Calculated properties

compound & space group & system & theory & remark & mean atomic volume [Å^3/atom] & measured \\
\hline
Ba$_2$HgH$_6$ & I4/mmm, tetragonal & - & DFT-LDA & - & 13.9 & - \\
CsNaSnF6 & P3m1 & - & DFT (PBEsol) & - & 17.6 & CsNaSnF6 (Pbcn): volume = 17.40 Å³/atom (diffraction) \\
PbCuO$_2$ & P4/nmm, tetragonal & +0.8% equibiaxial strain in (001) & DFT-LDA & - & 14.6 & - \\
ZrTi$_7$N$_4$ & Cm, monoclinic & -2% equibiaxial strain in (001) & GFN1-xTB (tight binding) & doubtful: it relaxed to a cell whose proportions differ from the given one's by over 8% & 12.0 & - \\
Al2SiO5 & Cmcm & - & DFT (PBE) & - & 9.6 & Al2SiO5 (P-1): volume = 9.17 Å³/atom (diffraction) \\
NaLiAs$_2$Se$_4$ & Cm, monoclinic & -1% [010] uniaxial strain & PET-OMAD-S (machine-learned potential) & - & 22.3 & - \\
2H-tungsten(IV) selenide & P6$_3$/mmc, hexagonal & -2% equibiaxial strain in (0001) & PET-OMAD-S+D3(BJ) (machine-learned potential) & - & 18.3 & unstrained WSe2 (P63/mmc): volume = 20.26 Å³/atom (diffraction) \\
CsRbSn$_2$Cl$_6$ & P4/mmm, tetragonal & P = 4 GPa & DFT (PBEsol) & - & 29.5 & - \\
2H delafossite copper indium oxide & - & +3.6% equibiaxial strain in (0001) & PET-OMAD-S+D3(BJ) (machine-learned potential) & - & 14.0 & unstrained CuInO2 (R-3m): volume = 13.60 Å³/atom (diffraction) \\
SnGe & R$\bar{3}$m, rhombohedral & +3% equibiaxial strain in (0001) & DFT (PBEsol) & - & 29.9 & - \\
CaCr$_2$SiO$_6$ & C2, monoclinic & - & PBE+U & - & 11.9 & - \\
Pa$_3$Sb$_4$ & I$\bar{4}$3d, cubic & +0.5% [110] uniaxial strain & DFT (PBEsol) & - & 26.3 & - \\
orthorhombic nickel monosilicide & Pnma, orthorhombic & -1.5% equibiaxial strain in (100) & DFT (PBE) & - & 12.0 & unstrained NiSi (Pnma): volume = 12.15 Å³/atom (diffraction) \\
BaSrHfZrO$_6$ & Pmmm, orthorhombic & - & DFT (PBE) & - & 14.6 & - \\
Ti$_2$S$_2$TeSe & P3m1, trigonal & - & optB88-vdW & - & 22.3 & - \\
SnSiO$_4$ & P2$_1$, monoclinic & - & DFT (PBEsol) & - & 18.0 & - \\
In$_2$Ga$_2$P$_3$As & R3m, rhombohedral & +1.5% [0001] uniaxial strain & GFN1-xTB (tight binding) & - & 24.6 & - \\
GaNbGe2 & P63mc & - & r2SCAN meta-GGA & - & 19.2 & - \\
Mg$_2$Zn$_3$O$_5$ & Cm, monoclinic & +1.2% equibiaxial strain in (001) & DFT (PBEsol) & - & 11.9 & - \\
ScGaO$_3$ & C2/m, monoclinic & -2% [100] uniaxial strain & PET-OMat-S+D3(BJ) (machine-learned potential) & - & 11.8 & - \\
SiSn & P6$_3$/mmc, hexagonal & - & DFT (PBE) & - & 22.9 & - \\
FeNi$_3$Si$_2$O$_8$ & Pmc2$_1$, orthorhombic & - & PBE+U & - & 10.7 & - \\
Mn$_6$AgZnN$_2$ & P4/mmm, tetragonal & +2% [110] uniaxial strain & SevenNet-0 (machine-learned potential) & - & 12.1 & - \\
SnSSe & P$\bar{3}$m1, trigonal & -2.4% equibiaxial strain in (0001) & PET-OMat-S+D3(BJ) (machine-learned potential) & - & 23.7 & - \\